Simulation summary

Formula  Symmetry  System  observed  Method  Cell volume per atom [Å³/atom]
HfWTi2Si4  Pm  ε_biax = +2% in the (010) plane  -  SevenNet-l3i5 (machine-learned potential)  16
B1 magnesium selenide  -  -  -  PET-OMAD-S (machine-learned potential)  20
IrCoAl2  Fm-3m  -  -  DFT (LDA)  12
InGa2As2Sb  P3m1  ε_biax = +2% in the (10-10) plane  -  MACE-MPA-0 (machine-learned potential)  29
B2 RuAl  Pm-3m  +1.2% uniaxial strain along [001]  unstrained RuAl (Pm-3m): volume = 13.39 Å³/atom (diffraction)  SevenNet-l3i5 (machine-learned potential)  14
BaSrCr2O6  Fm-3m  ε_biax = +3% in the (001) plane  -  PET-OMat-S (machine-learned potential)  13
TiPbCSn  P3m1  -  -  DFT (PBEsol)  20
AgCuAl4  P4/mmm  -  -  MACE-MPA-0 (machine-learned potential)  18